First-principles data

Crystal; Space group; Case; lab value; Theory; Remark; Result
orthorhombic PrH₃; No. 58; (111)-oriented surface; -; PBEsol; -; E_surf 0.83 J m-2
NiGaO3; R3; -; -; r2SCAN+U; -; "mass per unit volume 6.24 g/cm3; E_compound − E_competing phases 121 meV per atom"
monoclinic Y₂Zn₂O₅; No. 15; -; -; r2SCAN; -; "mass per unit volume 5.03 g/cm3; E_compound − E_competing phases 147 meV per atom; cohesive energy (E_coh) 5.55 eV atom⁻¹"
monoclinic Al(AsF₆)F₂; No. 12; -; -; HSE06; -; "theoretical minimum direct energy gap 7.83 eV; theoretical E_g^SOC 7.83 eV"
monoclinic BaBiVO₅; No. 8; -; -; G0W0@r2SCAN (with r2SCAN's spin-orbit coupling added); -; "theoretical min. direct gap (G0W0, incl. SOC) 4.31 eV; theoretical minimum direct gap minus fundamental gap from G0W0 with spin-orbit coupling 0.10 eV"
monoclinic SrCaMoO₅; No. 14; -; -; r2SCAN; -; "mass per unit volume 4.79 g/cm3; E_compound − E_competing phases 68 meV per atom; cohesive energy (E_coh) 5.78 eV atom⁻¹"
ScNi5; P6/mmm; -; -; r2SCAN; -; incompressibility 178 GPa
monoclinic Ti₃B; No. 11; -; -; r2SCAN; -; magnetization M 0.00 μB/atom
monoclinic NiFeHTeO₆; No. 4; -; -; HSE06; -; average altermagnetic spin splitting (HSE06) 0.062 eV
MnBe2Sb; P21; -; -; r2SCAN+rVV10; -; enthalpy of formation -0.11 eV atom⁻¹
orthorhombic Si₄C₃NF; No. 62; -; -; r2SCAN; -; enthalpy of formation -0.87 eV atom⁻¹
Ru2WO7; P21; -; -; r2SCAN+rVV10; -; enthalpy of formation -1.64 eV atom⁻¹
triclinic Co₂Al₂S₅; No. 1; -; -; r2SCAN+rVV10; -; "mass per unit volume 3.12 g/cm3; E_compound − E_competing phases 27 meV per atom; cohesive energy (E_coh) 4.56 eV atom⁻¹"
monoclinic Sr₄CoN₃; No. 12; -; -; r2SCAN; -; V/N 22.5 Å^3/atom
orthorhombic Mo₄NH₂; No. 55; (100)-oriented surface; -; r2SCAN; -; E_surf 2.32 J m-2
La2TcO5; P21/c; -; -; HSE06; -; "theoretical minimum direct energy gap 3.14 eV; mass per unit volume 7.16 g/cm3; E_compound − E_competing phases -5 meV per atom"
BaMgO2; P3121; -; -; r2SCAN; -; magnetization M 0.00 μB/atom
Chevrel-phase NiMo₆Te₈; No. 2; -; -; r2SCAN; -; incompressibility 52 GPa
trigonal YAl₂Si₂; No. 164; -; -; r2SCAN; -; "mass per unit volume 3.30 g/cm3; E_compound − E_competing phases -12 meV per atom; cohesive energy (E_coh) 4.54 eV atom⁻¹; DOS(E_F) 0.31 per eV per atom"
monoclinic Ba₃Nb₂Mo₂O₁₂; No. 15; -; -; r2SCAN; -; enthalpy of formation -2.85 eV atom⁻¹
tetragonal Zr₂VSi; No. 129; -; -; r2SCAN; -; enthalpy of formation -0.53 eV atom⁻¹
BaCo4N2; P-1; -; -; r2SCAN; -; V/N 14.6 Å^3/atom
trigonal Zn₂Ga₂Al₂As₄SeS; No. 156; (112̄2)-oriented surface; -; r2SCAN; -; E_surf 0.89 J m-2
monoclinic ZnAl₂Se₄; No. 12; -; ZnAl2Se4 (I-4): band gap = 3.52 eV (13 K, optical energy gap); DD-RSH-CAM with spin-orbit coupling; -; theoretical electronic band gap 2.07 eV
trigonal SiSb₄; No. 164; -; -; r2SCAN+rVV10; -; enthalpy of formation 0.08 eV atom⁻¹
tetragonal LiCdZnInTe₄; No. 82; light: lamp, lifetime: 1, gap: HSE06, bands: semilocal, shift: -0.07; -; HSE06, with r2SCAN's spin-orbit correction and a shift set by hand; with an input set by hand; theoretical absorber band gap in the cell 1.72 eV
orthorhombic In₃Ge₂; No. 63; -; -; r2SCAN; -; magnetization M 0.00 μB/atom
monoclinic ZrNbMn₂B₈; No. 10; double counting: fixed, bands: r2scan, kelvin: 600; -; r2SCAN+DMFT at 600 K with a fixed double counting, paramagnetic; -; "E_g (DMFT, paramagnetic) 0.0 eV; correlation-induced mass enhancement calculated with DMFT 1.29; DMFT Sommerfeld coefficient per mole of formula units 16.3 mJ/(mol K²); DMFT persistent local moment 0.33 Bohr magnetons; largest instantaneous local magnetic moment along one axis from DMFT 1.87 Bohr magnetons"
Sr8CoBi3N3; P4/mmm; -; -; r2SCAN+rVV10; -; enthalpy of formation -0.99 eV atom⁻¹
cubic Be₃N₂; No. 206; -; -; the RPA on two polymorphs; -; "RPA correction to the energy relative to the starting structure 0.0 meV per atom; RPA relative energy (starting structure as zero) 0.0 meV per atom; lowering of the energy above the initial structure by the random-phase approximation (RPA) 0.0 meV per atom"
tetragonal DyFeC; No. 131; -; -; r2SCAN; -; "mass per unit volume 8.05 g/cm3; E_compound − E_competing phases 24 meV per atom; DOS(E_F) 0.10 per eV per atom"
orthorhombic Al₂VO₄; No. 28; -; -; r2SCAN+U; -; energy change from FM to the most stable non-FM ordering -255 meV per magnetic atom